Rh3Sm7 (P6_3mc, no. 186) / r²SCAN (remark: 4f moments left out; the magnetic order is undecided) / largest local moment: 0.05 Bohr magnetons / spontaneous magnetization: 0.02 T / absolute value of the spin polarization at E_F: 11 %
Hg2MnBa2As2O2 (I4/mmm, no. 139) / r²SCAN / largest local moment: 4.08 Bohr magnetons / spontaneous magnetization: 0.00 T / absolute value of the spin polarization at E_F: 0.0 % / energy change from FM to the most stable non-FM ordering: -6.1 meV per magnetic atom
Gd2O2IBr (P4mm) / r²SCAN+rVV10 / largest local moment: 6.85 Bohr magnetons / spontaneous magnetization: 0.00 T / energy change from FM to the most stable non-FM ordering: -5 meV per magnetic atom
CoCs5Cl4F4 (Cmmm, no. 65) / r²SCAN (remark: the magnetic order is undecided) / largest local moment: 3.02 Bohr magnetons / spontaneous magnetization: 0.11 T
FeLaSr3LiO8 (Amm2, no. 38) / r²SCAN+U / largest local moment: 2.60 Bohr magnetons / spontaneous magnetization: 0.25 T / absolute value of the spin polarization at E_F: 100 % / energy change from FM to the most stable non-FM ordering: 0.0 meV per magnetic atom
Ta6Mn3O11 (P-3m1, no. 164) / r²SCAN+U (remark: the magnetic order is undecided) / largest local moment: 4.21 Bohr magnetons / spontaneous magnetization: 0.00 T / energy change from FM to the most stable non-FM ordering: -29 meV per magnetic atom
MnK2F5 (P4/mmm, no. 123) / r²SCAN+U+rVV10 / largest local moment: 3.28 Bohr magnetons / spontaneous magnetization: 0.00 T / energy change from FM to the most stable non-FM ordering: -50 meV per magnetic atom
K2NiBr2Cl2 (I4/mmm) / r²SCAN+rVV10 / largest local moment: 1.51 Bohr magnetons / spontaneous magnetization: 0.00 T / energy change from FM to the most stable non-FM ordering: -166 meV per magnetic atom
MnPtF6 (R-3) / r²SCAN / largest local moment: 4.07 Bohr magnetons / spontaneous magnetization: 0.00 T / energy change from FM to the most stable non-FM ordering: -13.5 meV per magnetic atom
CoF3 (Pnma) / r²SCAN+U / largest local moment: 3.10 Bohr magnetons / spontaneous magnetization: 0.00 T / energy change from FM to the most stable non-FM ordering: -138 meV per magnetic atom; vs measured: CoF3 (rhombohedral VF3 type, R-3c): ordered moment 4.4 μB (for Co, neutron diffraction)
NiBeF5 (P4/n, no. 85) / r²SCAN / largest local moment: 0.77 Bohr magnetons / spontaneous magnetization: 0.00 T
K2ReI6 (Fm-3m) / PBE / largest local moment: 2.00 Bohr magnetons / spontaneous magnetization: 0.00 T / energy change from FM to the most stable non-FM ordering: -27 meV per magnetic atom
Gd3MoO6 (R-3) / PBE / largest local moment: 6.72 Bohr magnetons / spontaneous magnetization: 1.42 T
Ce5AsTe2F8 (R3m, no. 160) / r²SCAN+U (remark: the magnetic order is undecided) / largest local moment: 1.00 Bohr magnetons / spontaneous magnetization: 0.04 T
PdNiCs2F6 (P4/mmm, no. 123) / r²SCAN+U / largest local moment: 1.72 Bohr magnetons / spontaneous magnetization: 0.00 T / energy change from FM to the most stable non-FM ordering: -166 meV per magnetic atom
Al2GdSi2 (P-3m1, no. 164) / PBE / largest local moment: 6.94 Bohr magnetons / spontaneous magnetization: 0.80 T / absolute value of the spin polarization at E_F: 18 % / energy change from FM to the most stable non-FM ordering: 3 meV per magnetic atom
RbMnO2 (Pmmn) / r²SCAN+U+rVV10 / largest local moment: 3.33 Bohr magnetons / spontaneous magnetization: 0.00 T / energy change from FM to the most stable non-FM ordering: -48.5 meV per magnetic atom
Fe2CuNaSe4 (Cm, no. 8) / r²SCAN / largest local moment: 3.41 Bohr magnetons / spontaneous magnetization: 0.00 T / energy change from FM to the most stable non-FM ordering: -390 meV per magnetic atom
UBaF6 (C2, no. 5) / r²SCAN (remark: the magnetic order is undecided) / largest local moment: 1.70 Bohr magnetons / spontaneous magnetization: 0.20 T
VFeO4 (Cmcm, no. 63) / r²SCAN+U / largest local moment: 3.99 Bohr magnetons / spontaneous magnetization: 0.00 T / energy change from FM to the most stable non-FM ordering: -23 meV per magnetic atom; vs measured: VFeO4 (P-1): ordered moment 4.51 μB (for Fe, the largest of three sites, along the ellipse's major axis, at 2 K, by neutron diffraction)
VNaCs2Cl6 (Fm-3m, no. 225) / r²SCAN+U+rVV10 (remark: the magnetic order is undecided) / largest local moment: 1.75 Bohr magnetons / spontaneous magnetization: 0.09 T / energy change from FM to the most stable non-FM ordering: 0.0 meV per magnetic atom
MnMoAs2 (P6_3/mmc, no. 194) / r²SCAN / largest local moment: 3.81 Bohr magnetons / spontaneous magnetization: 0.00 T / absolute value of the spin polarization at E_F: 0.0 % / energy change from FM to the most stable non-FM ordering: -188 meV per magnetic atom
BeCoCl4 (I-4) / r²SCAN+U (remark: the magnetic order is undecided) / largest local moment: 2.60 Bohr magnetons / spontaneous magnetization: 0.25 T / energy change from FM to the most stable non-FM ordering: 0.0 meV per magnetic atom
Ti2NaS4 (R-3m, no. 166) / r²SCAN / largest local moment: 0.39 Bohr magnetons / spontaneous magnetization: 0.09 T / absolute value of the spin polarization at E_F: 89 % / energy change from FM to the most stable non-FM ordering: 0.0 meV per magnetic atom
Sn2Mn2Sr5Te3 (I4/mmm, no. 139) / r²SCAN / largest local moment: 4.25 Bohr magnetons / spontaneous magnetization: 0.00 T / energy change from FM to the most stable non-FM ordering: -206.4 meV per magnetic atom
AlTc2Np (Fm-3m, no. 225) / r²SCAN / largest local moment: 2.96 Bohr magnetons / spontaneous magnetization: 0.48 T / absolute value of the spin polarization at E_F: 15 % / energy change from FM to the most stable non-FM ordering: 91 meV per magnetic atom
Sn6UCa (Fm-3m, no. 225) / PBE / largest local moment: 2.10 Bohr magnetons / spontaneous magnetization: 0.00 T / absolute value of the spin polarization at E_F: 0.0 % / energy change from FM to the most stable non-FM ordering: -70 meV per magnetic atom
BaMnCO3F2 (P6_3/m, no. 176) / r²SCAN+U / largest local moment: 4.15 Bohr magnetons / spontaneous magnetization: 0.00 T / energy change from FM to the most stable non-FM ordering: -8 meV per magnetic atom
FeKO2 (Cmcm, no. 63) / r²SCAN+U / largest local moment: 3.64 Bohr magnetons / spontaneous magnetization: 0.00 T / energy change from FM to the most stable non-FM ordering: -342 meV per magnetic atom; vs measured: FeKO2 (Pbca): ordered moment 3.91 μB (for Fe)
CrCsS2 (P-1, no. 2) / r²SCAN / largest local moment: 2.44 Bohr magnetons / spontaneous magnetization: 0.00 T / energy change from FM to the most stable non-FM ordering: -90 meV per magnetic atom
BeEuF4 (I4_1/amd, no. 141) / r²SCAN (remark: the magnetic order is undecided) / largest local moment: 6.78 Bohr magnetons / spontaneous magnetization: 0.98 T / energy change from FM to the most stable non-FM ordering: 0.0 meV per magnetic atom
CoBa2H5 (I4mm, no. 107) / r²SCAN / largest local moment: 0.57 Bohr magnetons / spontaneous magnetization: 0.00 T / energy change from FM to the most stable non-FM ordering: -18 meV per magnetic atom